According to GGA-PBE, rhombohedral BiFeO$_{3}$ in R3c, #161 (at 10 GPa) has a V/N of 12 Å³/atom. Measurements on BiFeO3 (R3c) at ambient pressure find a volume of 12.36 Å³/atom (296 K, diffraction).